Calculated properties

LDA run on AgFeY2 (P4/mmm, no. 123) (remark: doubtful: it includes the strain energy of another functional's geometry) finished: formation energy per atom = -0.14 eV/atom
PET-OMat-S (machine-learned potential) run on Nb2PN (P63/mmc, no. 194) finished: formation energy per atom = -0.88 eV/atom
SevenNet-l3i5 (machine-learned potential) run on LiNbO3-type magnesium titanate finished: elastic stiffness c44 = 54.06 GPa, Poisson's ratio from the Hill-averaged bulk and shear moduli = 0.315, longitudinal acoustic velocity (polycrystalline average) = 7.976 km/s, transverse elastic wave velocity in the polycrystal = 4.147 km/s, Debye temperature ΘD from the average sound velocity = 630.3 K [measured: MgTiO3 (R-3): Debye temperature 687 K (from elastic constants, from the density and sound velocities measured by Liebermann); MgTiO3 (ilmenite structure, R-3): longitudinal speed of sound 8.38 km/s (polycrystal), transverse speed of sound 4.49 km/s (polycrystal)]
PBEsol run on InAuPt2 (I4/mmm, no. 139) finished: calculated bandgap = 0.00 eV
PBE0 run on ordered RbIn0.5Ga0.5AsH (P3m1, no. 156), SL with (m, n) = (2, 2) finished: calculated bandgap = 1.72 eV
MEAM (force field) run on Co4Fe (I4/m, no. 87) finished: atomic volume = 11.3 A^3/atom
PBEsol+DMFT run on SnAlAg2Co4 (P4/mmm, no. 123), SL with (m, n) = (1, 1) finished: maximum dynamically screened moment of a d shell in the paramagnetic state = 0.529 μB, largest unscreened (instantaneous) d-shell local moment = 1.470 μB, quasiparticle mass enhancement = 2.030
HSE06 run on wurtzite InP (P63mc) finished: bulk modulus K = 67 GPa [measured: InP (cubic, F-43m): bulk modulus 71 GPa]
MS1 run on Fe2CoPdNi4 (P4/mmm), 1 + 1 superlattice finished: DOS within ~0.4 eV of EF = 0.490 states/eV per atom, spin polarization P close to the Fermi level = -41.99 %, maximum spin magnetic moment on a single atom = 3.131 μB
r2SCAN run on Ca2SnPbAsP (P4mm), 1 + 1 superlattice finished: bulk modulus K = 46 GPa
rev-vdW-DF2 run on Al2CuCo2 (I4mm, no. 107) finished: calculated bandgap = 0.00 eV
HSE06 run on ordered K0.5Na0.5CuTe (P-3m1, no. 164) finished: orientationally averaged effective hole mass (harmonic average) = 0.247 m0
SevenNet-0 (machine-learned potential) run on Fe2VSi (F-43m, no. 216) finished: formation energy per atom = -0.36 eV/atom
r2SCAN+D3(BJ) run on TaSeS (R3m, no. 160), SL with (m, n) = (1, 1) finished: DOS within ~0.4 eV of EF = 0.475 states/eV per atom
HSE06 run on ordered SrCuAl0.5Ga0.5N (P4mm, no. 99), SL with (m, n) = (1, 1) finished: formation energy per atom = -0.43 eV/atom
r2SCAN+D3(BJ) run on ordered Zr0.5Ti0.5SeHBr (R3m, no. 160), SL with (m, n) = (1, 1) finished: electron band mass = 1.73 m0
MS2 run on ordered Sc2Zr0.5Ti0.5O (P-6m2, no. 187), SL with (m, n) = (1, 1) finished: DOS within ~0.4 eV of EF = 0.852 states/eV per atom
PET-MAD-S 1.6 (machine-learned potential) run on ScLuSe2 (P-6m2, no. 187), SL with (m, n) = (2, 2) finished: Debye temperature ΘD from the average sound velocity = 304.6 K
PBEsol run on Ni2CoFeZr2Hf2 (Amm2, no. 38), SL with (m, n) = (2, 2) finished: formation energy per atom = -0.39 eV/atom
PBEsol run on MgHf2 (R-3m) finished: bulk modulus K = 81 GPa
PBEsol+SOC run on Mn2AlIn (P4/mmm) finished: DOS within ~0.4 eV of EF = 0.613 states/eV per atom, maximum spin magnetic moment on a single atom = 2.576 μB, largest absolute orbital contribution to an atom's magnetic moment = 0.021 μB
MS-PBEl run on ordered Co3Al0.5Ga0.5 (P4/mmm, no. 123), SL with (m, n) = (1, 1) (remark: doubtful: it includes the strain energy of another functional's geometry) finished: formation energy per atom = -0.24 eV/atom
HSE06 run on CsKNbVN4 (F-43m), 1 + 1 superlattice finished: electron band mass = 0.34 m0
optPBE-vdW run on CdCu2AuSc4 (R-3m, no. 166) finished: DOS within ~0.4 eV of EF = 0.932 states/eV per atom